Simulation summary

Within PBE+U, Sr5Fe2MoO10 (I4/mmm) is found to have a net spin moment of 0.67 μ_B/atom.
GeMg₄O₈Si (P3m1) (+0.8% strain applied along the [0001] axis) was studied in DFT (PBEsol), where its volume per atom equals 10.8 Å³ per atom.
Within MACE-MPA-0 (machine-learned potential), AuZnGa (F-43m) is found to have a bulk modulus B0 of 71 GPa.
VTaO4 (Cmmm) was studied in DFT (r2SCAN), where its density of states within about 0.2 eV of the Fermi energy equals 0.332 states/eV per atom, its spin polarization around the Fermi energy equals 99.76 % and its max. atomic spin moment ms equals 1.833 μB.
As measured, Sc (P63/mmc) has a volume of 24.81 Å³/atom (diffraction). Within DFT (PBEsol), hcp Sc is found to have a volume per atom of 23.6 Å³ per atom.
Within DFT (LDA), FeTaS₄ (iron tantalum sulfide) (Cmmm) ((001) plane strained biaxially by +1%) is found to have a density of states within about 0.4 eV of the Fermi energy of 0.698 states/eV per atom and a max. atomic spin moment ms of 1.287 μB.
NbSe2F (P212121) was studied in DFT (PBEsol), where its formation energy from the elements equals -1.14 eV per atom.
BaZnF₄ (barium zinc fluoride) (R3̄m) was studied in DFT (PBEsol), where its cell parameter a equals 4.134 Å, its length of lattice vector c equals 18.03 Å, its mass density equals 5.203 g/cc, its average nearest-neighbor distance ⟨dNN⟩ equals 2.220 Å, its smallest first-neighbour distance of barium equals 2.574 Å and its longest Ba bond length in the first coordination shell equals 2.603 Å.
NbNi₂In intermetallic (P4/mmm) was studied in DFT (PBEsol), where its density of states within about 0.2 eV of the Fermi energy equals 0.738 states/eV per atom and its Fermi-surface average of vF equals 3.066 10⁵ m/s.
In3GaN4 (P3m1) (+1% biaxial strain in the (0001) plane) was studied in GFN1-xTB (tight binding), where its volume per atom equals 16.3 Å³ per atom.
Within PET-MAD-S 1.6 (machine-learned potential), GaAlAsSb (R3m) is found to have an arithmetic mean of the Voigt and Reuss shear moduli of 33.60 GPa, an isotropic Young's modulus in the Voigt–Reuss–Hill (VRH) scheme of 84.67 GPa, a C11 of 108.6 GPa, a C12 of 36.70 GPa, a C13 of 29.76 GPa and a C33 of 119.9 GPa.
Within DFT (PBE), La2Pb (P63/mmc) is found to have a volume per atom of 33.3 Å³ per atom.
Experiment gives unstrained AlNi (CsCl structure, Pm-3m) a band gap of 0 eV (metallic, no gap). B2 AlNi ((110) plane strained biaxially by +0.8%) was studied in WC, where its calculated energy gap equals 0.00 eV.
Within PET-OMat-S (machine-learned potential), CdMnSeTe (P3m1) is found to have an arithmetic mean of the Voigt and Reuss shear moduli of 7.76 GPa, an isotropic Young's modulus in the Voigt–Reuss–Hill (VRH) scheme of 22.20 GPa, a C11 of 69.92 GPa, a C12 of 40.66 GPa, a C13 of 44.18 GPa and a C33 of 83.32 GPa.
Within DFT (LDA), Br₂MoO₂ (Cc) (strained +1.5% in shear between [001] and [010]) is found to have a hole effective mass mh* harmonically averaged over directions of 0.814 mₑ, an E_strained − E_unstrained of 0.429 meV per atom and a shear stress τ of 0.431 GPa.
When unstrained Ag2PbO2 (C2/c) is measured, the volume is 17.34 Å³/atom (diffraction). Ag₂PbO₂ (silver lead oxide) (C2/c) ((001) plane strained biaxially by +1.5%) was studied in CHGNet 0.3.0 (machine-learned potential), where its volume per atom equals 18.7 Å³ per atom.
As measured, MgN2Si (Pna21) has a band gap of 5.6 eV (X-ray emission and absorption). Within DFT (r2SCAN), chalcopyrite MgN₂Si (I4̄2d) is found to have a calculated energy gap of 4.02 eV.
Within DFT (PBE), a two-dimensional (2D) nanosheet of VReS₄ (vanadium rhenium sulfide) (same cell size and shape as WReS₄) is found to have a calculated energy gap of 0.86 eV.
Within DFT (LDA), Fe3S4 (Fd-3m) is found to have a calculated energy gap of 0.00 eV.
W3TaS4Se4 (P3m1) was studied in LAK, where its density of states within about 0.4 eV of the Fermi energy equals 0.180 states/eV per atom.
Rb2NaCrF6 (Fm-3m) was studied in SevenNet-l3i5 (machine-learned potential), where its bulk modulus B0 equals 38 GPa.
Within MACE-MPA-0 (machine-learned potential), MnCo₂Pd₅ intermetallic (Pm) is found to have a bulk modulus B0 of 154 GPa.
Within DFT (PBEsol), SrAl2PbO6 (P4/mmm) is found to have a density of states within about 0.2 eV of the Fermi energy of 0.680 states/eV per atom.
Ba₂O₆SbSc (P4/mmm) was studied in DFT (r2SCAN), where its frequency of the lowest Γ-point optical mode (negative values denote imaginary frequencies) equals 97.53 1/cm.